SCAN run on NbIr (Pmma) finished: density of states N(E) averaged over approximately E_F ± 0.2 eV = 0.876 states/eV per atom, mean Fermi velocity ⟨v_F⟩ = 4.336 10⁵ m/s
PBE run on HfTaSi4 (F222) finished: density of states N(E) averaged over approximately E_F ± 0.2 eV = 0.233 states/eV per atom
PBE+rVV10L run on NbSnSe4 (P2/m), constrained to the NbSnS4 lattice finished: density of states N(E) averaged over approximately E_F ± 0.2 eV = 0.404 states/eV per atom
r2SCAN run on LaYPt4Si4 (Cmmm), -1% uniaxial strain parallel to [100] finished: density of states N(E) averaged over approximately E_F ± 0.2 eV = 0.347 states/eV per atom, E_strained − E_unstrained = 0.393 meV per atom, σ_uniaxial (tensile > 0) = -0.607 GPa
LAK run on W2CoNi (P4/mmm) (remark: not the ground state) finished: density of states N(E) averaged over approximately E_F ± 0.2 eV = 0.746 states/eV per atom, spin polarization around the Fermi energy = 13.06 %, highest spin moment of any atom = 1.773 μB
revPBE run on InSn (Cmme) finished: density of states N(E) averaged over approximately E_F ± 0.2 eV = 0.473 states/eV per atom, mean Fermi velocity ⟨v_F⟩ = 9.960 10⁵ m/s
PBEsol run on Mn2CoCuSb2 (P-4m2), (100) plane strained biaxially by +3%, remaining dimensions unchanged finished: density of states N(E) averaged over approximately E_F ± 0.2 eV = 0.308 states/eV per atom, spin polarization around the Fermi energy = 88.78 %, highest spin moment of any atom = 3.670 μB, E_strained − E_unstrained = 22.24 meV per atom, average in-plane normal stress (+ tensile, − compressive) = 6.683 GPa
LDA run on ZnRh (Pm-3m) finished: density of states N(E) averaged over approximately E_F ± 0.2 eV = 0.778 states/eV per atom, mean Fermi velocity ⟨v_F⟩ = 4.727 10⁵ m/s, shear modulus (VRH average) = 97.24 GPa, E_VRH = 254.8 GPa, elastic stiffness constant C11 = 298.4 GPa, elastic stiffness constant C12 = 186.6 GPa
LDA run on Ni3Cu3Sn2 (R-3m) finished: density of states N(E) averaged over approximately E_F ± 0.2 eV = 0.438 states/eV per atom
revPBE run on Pt3In3Sn2 (Pmm2) finished: density of states N(E) averaged over approximately E_F ± 0.2 eV = 0.343 states/eV per atom
SCAN run on rhombohedral bismuth iron oxide, -1.5% (0001) biaxial strain (remark: not the ground state) finished: density of states N(E) averaged over approximately E_F ± 0.2 eV = 0.460 states/eV per atom, spin polarization around the Fermi energy = -16.07 %, highest spin moment of any atom = 1.722 μB [observed: BiFeO3 (R3c): ordered moment = 3.9 μB (for Fe, give or take 0.2, including the spin that spreads onto neighbouring oxygen, at 5 K, by inelastic neutron scattering, on a single crystal)]
PW91 run on Zr3Fe4Sb2 (P-62m), +4.5% uniaxial strain parallel to [11-20] (remark: doubtful: the average over energy may be far from the value at the Fermi level itself, and can even change the other way) finished: density of states N(E) averaged over approximately E_F ± 0.2 eV = 0.805 states/eV per atom
PBE+SOC run on Ti2V2Si3Hf (Pm) finished: density of states N(E) averaged over approximately E_F ± 0.2 eV = 0.815 states/eV per atom
PBE run on CrTi2HfN4 (Pmmm), (001) plane strained biaxially by +2%, remaining dimensions unchanged finished: density of states N(E) averaged over approximately E_F ± 0.2 eV = 0.411 states/eV per atom, spin polarization around the Fermi energy = -5.77 %, highest spin moment of any atom = 2.094 μB
PBE run on SnGeO2S2 (Cmmm), constrained to the PbGeO2S2 lattice finished: density of states N(E) averaged over approximately E_F ± 0.2 eV = 0.393 states/eV per atom
r2SCAN run on Li2ScTa (Pmm2), uniaxially strained by +1.5% along [100], zero transverse strain (remark: doubtful: the average over energy may be far from the value at the Fermi level itself, and can even change the other way) finished: density of states N(E) averaged over approximately E_F ± 0.2 eV = 0.707 states/eV per atom
rev-vdW-DF2 run on Fe2PCl (P4mm) finished: density of states N(E) averaged over approximately E_F ± 0.2 eV = 0.672 states/eV per atom, mean Fermi velocity ⟨v_F⟩ = 2.321 10⁵ m/s, spin polarization around the Fermi energy = -23.65 %, highest spin moment of any atom = 2.077 μB
PBE+D3(BJ) run on NbMoS4 (P-6m2), uniaxially strained by +1% along [1-100], zero transverse strain finished: density of states N(E) averaged over approximately E_F ± 0.2 eV = 0.433 states/eV per atom
rev-vdW-DF2 run on W2MoGe3Si3 (Cm), -0.75% biaxial strain in the (001) plane finished: density of states N(E) averaged over approximately E_F ± 0.2 eV = 0.159 states/eV per atom
PBE run on MnZnO2 (Pmc2_1), (001) plane strained biaxially by -3%, remaining dimensions unchanged (remark: doubtful) finished: density of states N(E) averaged over approximately E_F ± 0.2 eV = 0.065 states/eV per atom, spin polarization around the Fermi energy = 74.71 %
r2SCAN run on YVCoAg (Amm2) finished: density of states N(E) averaged over approximately E_F ± 0.2 eV = 0.589 states/eV per atom, mean Fermi velocity ⟨v_F⟩ = 2.155 10⁵ m/s
LDA run on PtCuGe2 (Pnnm) finished: density of states N(E) averaged over approximately E_F ± 0.2 eV = 0.350 states/eV per atom
r2SCAN run on HfWCN (P3m1) finished: density of states N(E) averaged over approximately E_F ± 0.2 eV = 0.359 states/eV per atom, mean Fermi velocity ⟨v_F⟩ = 3.691 10⁵ m/s
revTPSS run on WMoO5 (I4mm) finished: density of states N(E) averaged over approximately E_F ± 0.2 eV = 0.383 states/eV per atom